Simulation summary

Crystal, Space group, System, Theory, Volume [Å³/atom], experiment
HfZrO4 (hafnium zirconate), "P-4m2, no. 115", -, SevenNet-0 (machine-learned potential), 11, -
Sr3CdFe2O6, C2/m, +0.8% biaxial strain in the (100) plane, GGA-PBE, 15, -
Hf3N4, Fd-3m, -, GGA-PBEsol, 13, Hf3N4 (I-43d): volume = 10.75 Å³/atom (diffraction)
ZnMgO2, "R3m, no. 160", -, r2SCAN+D3(BJ)-ATM, 12, -